Computed values

At the PBEsol level, In2B2Al3Sb7 [R3m] shows a volume of 27.5 Å³ per atom. At the MACE-MPA-0 (machine-learned potential) level, the Ru-Pt-Mn compound Ru₅Pt₄Mn [P4/mmm] (remark: not the ground state) shows a volume of 14.3 Å³ per atom. According to MACE-MPA-0 (machine-learned potential), Hf₂NbFe₄Ge₄ (hafnium niobium iron germanide) [Immm] has a volume of 14.8 Å³ per atom. According to r2SCAN, NpN (neptunium nitride) [P6₃mc] has a volume of 19.1 Å³ per atom. At the r2SCAN level, Ga5As2Sb3 [R3m] (+1.5% biaxial strain in the (0001) plane) shows a volume of 27.0 Å³ per atom. At the PET-MAD-S 1.6+D3(BJ) (machine-learned potential) level, pyrochlore Bi₂Sn₂O₇ (under uniaxial strain of -2% in the [110] direction) shows a volume of 13.4 Å³ per atom. According to PET-OMat-S (machine-learned potential), the Cr-Al compound CrAl₄ [I4/m] has a volume of 14.6 Å³ per atom. According to MACE-MPA-0+D3(BJ) (machine-learned potential), Rb₂TlTb₃S₆ (rubidium thallium terbium sulfide) [C2/m] (external pressure of 0.5 GPa) has a volume of 26.2 Å³ per atom. According to r2SCAN, the Sc-Fe-Co compound Sc₂FeCo₃ [R3̄m] (+0.8% equibiaxial strain in (0001)) (remark: doubtful) has a volume of 14.0 Å³ per atom. When unstrained C2H8FN4O4P (Cc) is measured, the volume is 9.40 Å³/atom (120 K, diffraction). At the SevenNet-0+D3(BJ) (machine-learned potential) level, C₂H₈FN₄O₄P [Cc] (under uniaxial strain of -0.5% in the [001] direction) shows a volume of 9.2 Å³ per atom. At the MEAM (force field) level, the Ti-Pd compound TiPd₂ [I4/mmm] (under uniaxial strain of -3% in the [100] direction) shows a volume of 15.1 Å³ per atom. According to MACE-MPA-0 (machine-learned potential), La₃CuN₃ (lanthanum copper nitride) [P4/mmm] has a volume of 17.9 Å³ per atom. When unstrained Ba3SnO (Pm-3m) is measured, the volume is 32.34 Å³/atom (diffraction). At the LDA level, antiperovskite Ba3SnO [Pm-3m] (+3.6% biaxial strain in the (110) plane) shows a volume of 31.8 Å³ per atom. According to r2SCAN, the Mg-Lu-Pd-In compound MgLuPd₄In₂ [R3̄m] (under uniaxial strain of +1.5% in the [0001] direction) has a volume of 17.7 Å³ per atom. According to r2SCAN+rVV10, MnBr₂Cl [Ama2] has a volume of 26.1 Å³ per atom. Experiment gives unstrained Ga (Cmcm) a volume of 18.68 Å³/atom (257 K, diffraction). According to PET-MAD-S 1.6 (machine-learned potential), Ga [R3̄m] (-1.5% equibiaxial strain in (0001)) has a volume of 20.9 Å³ per atom. According to HSE06, Cs₂KRhF₆ (cesium potassium rhodium fluoride) [Fm3̄m] has a volume of 19.1 Å³ per atom. According to rev-vdW-DF2, ordered W₀.₂₅Mo₀.₇₅Se₂ [P6̄m2] (-2% equibiaxial strain in (0001)) has a volume of 19.9 Å³ per atom. As measured, unstrained VRh3 (Pm-3m) has a volume of 13.66 Å³/atom (diffraction). According to PBEsol, VRh3 [Pm-3m] (+0.8% biaxial strain in the (001) plane) has a volume of 13.4 Å³ per atom. According to MACE-MPA-0 (machine-learned potential), W₂Co₃NiSi₆ (tungsten cobalt nickel silicide) [R3m] has a volume of 13.7 Å³ per atom. Experimentally, LaGa2 (P6/mmm) has a volume of 23.72 Å³/atom (293 K, diffraction). At the r2SCAN level, LaGa2 [P6/mmm] shows a volume of 23.9 Å³ per atom. At the MACE-MPA-0+D3(BJ) (machine-learned potential) level, SnZnO₂ (tin zinc oxide) [P2₁/m] (external pressure of 10 GPa) shows a volume of 13.0 Å³ per atom. According to r2SCAN, In2Ga5P5Sb2 [R3m] (at 0.5 GPa) has a volume of 24.0 Å³ per atom. According to SevenNet-l3i5+D3(BJ) (machine-learned potential), GaScO₃ (gallium scandium oxide) [R3m] has a volume of 11.7 Å³ per atom. At the PET-OMat-S (machine-learned potential) level, Cr2Mn [C2/m] (-1.5% biaxial strain in the (010) plane) shows a volume of 11.1 Å³ per atom. At the HSE12 level, the Fe-Ir-Al compound Fe₆IrAl [R3̄m] shows a volume of 13.1 Å³ per atom. According to HSE06, Pb5MgSeTe5 [P3m1] has a volume of 32.2 Å³ per atom. At the rev-vdW-DF2 level, PdSBr [C2/m] (+1.5% equibiaxial strain in (001)) shows a volume of 23.3 Å³ per atom. At the HSE06+D3 level, C₇H₇IN₂S [P1̄] (external pressure of 2 GPa) shows a volume of 11.1 Å³ per atom. According to HSE06, the Nb-Ru-Pt-Al compound NbRu₅PtAl₅ [I4̄m2] has a volume of 13.6 Å³ per atom. At the r2SCAN level, the Ce-Pt-Zn compound CePt₂Zn₃ [P6/mmm] shows a volume of 17.5 Å³ per atom. At the r2SCAN level, Ag₂CeN₂ (silver cerium nitride) [P3̄m1] shows a volume of 15.1 Å³ per atom.